Calculations on VRu3Ir3 (space group P6_3/m) with DFT (r2SCAN) yield a formation energy per atom of -0.28 eV per atom.

Calculations on AuI (space group P3221) with DFT (r2SCAN) yield a formation energy per atom of -0.04 eV per atom. In the lab, AuI (P42/ncm) shows a formation enthalpy of 0 eV/atom (powder, 298.15 K, evaluated thermochemical table).

Calculations on KSr16Bi7Sc7IO48 (space group P-1) with hybrid DFT (HSE06) yield a formation energy per atom of -2.36 eV per atom.

With r²SCAN+rVV10, we obtain for Y3BiO6 (space group R-3) a formation energy per atom of -3.20 eV per atom.